Calculated properties

* ZnPbHg₆Se₈ in Pm, no. 6: HSE06 calculated band gap 0.44 eV
* C₂H₁₂Ga₂N₂ in P2₁/c, no. 14: HSE12s calculated band gap 6.12 eV
* Sn₅S₂SeTe₂ in R3̄m, no. 166, +1.6% biaxial (0001) strain at constant perpendicular cell length: HSE06 calculated band gap 0.00 eV
* B6NP5 in Pmm2: GFN1-xTB (tight binding) calculated band gap 1.66 eV
* In₃GaO in Pm3̄m, no. 221: sX-LDA calculated band gap 0.00 eV
* ZrTiC2 in P-3m1: r2SCAN+SOC calculated band gap 0.00 eV
* Sc₆SeTe₈ in P3m1, no. 156, +2% biaxial (0001) strain at constant perpendicular cell length: LDA calculated band gap 0.59 eV
* Zr3TiC2In2 in P3m1: HISS+SOC calculated band gap 0.00 eV
* Hf₂CrZn in P4/mmm, no. 123: PBEsol calculated band gap 0.00 eV
* Ga₄Al₂As₃P₃ in P3m1, no. 156: PBEsol calculated band gap 1.09 eV
* CuGePSe in R3m, +1.5% biaxial strain in the (10-10) plane, other dimensions held: HSE06 calculated band gap 0.00 eV
* LaCoPtSi2 in P4/nmm, on the lattice of LaIrPtSi2: BLYP calculated band gap 0.00 eV
* wurtz-stannite MgCu₂SiSe₄, +1% strain applied along the [010] axis: PBEsol calculated band gap 0.85 eV
* MnS₆F₂ in C2/m, no. 12, -3.6% (010) biaxial strain: PBEsol+DMFT calculated band gap 1.91 eV
* C₆H₄ClNO in P2₁, no. 4: GW (G0W0 from r2SCAN) calculated band gap 2.17 eV
* Ti₃Co₃RuAl in C222₁, no. 20: r2SCAN calculated band gap 0.00 eV
* Si₄GeSn₃ in P3m1, no. 156, -0.8% (0001) biaxial strain: N12 calculated band gap 0.00 eV
* Au₃BiS₄ in C2/m, no. 12: HSE06 calculated band gap 0.00 eV
* Pt₃Au in Pm3̄m, no. 221: r2SCAN calculated band gap 0.00 eV
* TaPt6Pb in P4/mmm: HSE06 calculated band gap 0.00 eV
* NpH₃ in P3̄m1, no. 164, +2.4% (0001) biaxial strain: HSE06 calculated band gap 0.00 eV
* Y₄Sb₃S in Pmm2, no. 25: HSE12s calculated band gap 0.00 eV
* LiTaOsSn in F4̄3m, no. 216: r2SCANh calculated band gap 1.31 eV
* LiO₂Cl in Cmcm, no. 63: DD-RSH-CAM calculated band gap 6.95 eV
* Ga₄GeO₄ in Cmc2₁, no. 36: HSE06 calculated band gap 2.80 eV
* KO₃Br in P2₁/m, no. 11: TPSS calculated band gap 4.45 eV
* KFeO₃ in Pm3̄m, no. 221, lattice fixed to that of KOsO₃: HSE06 calculated band gap 0.00 eV
* Na₂TiF₆ in P3̄1m, no. 162: DD-r2SCANH calculated band gap 10.67 eV
* SnH3Cl in Cmc21, at 1 GPa: DD-RSH-CAM calculated band gap 6.98 eV
* MgZn₅S₆ in C222, no. 21, -1% strain applied along the [001] axis: HSE06 calculated band gap 3.52 eV
* MgNb₂O₆ in P3̄1m, no. 162, lattice fixed to that of MgV₂O₆: optB88-vdW+U calculated band gap 3.23 eV; vs experiment: unstrained MgNb2O6 (Pbcn): optical gap 4.2 eV (single crystal, 15 K, optical absorption edge)
* AuSbS2 in Pnma: M06-SX calculated band gap 1.68 eV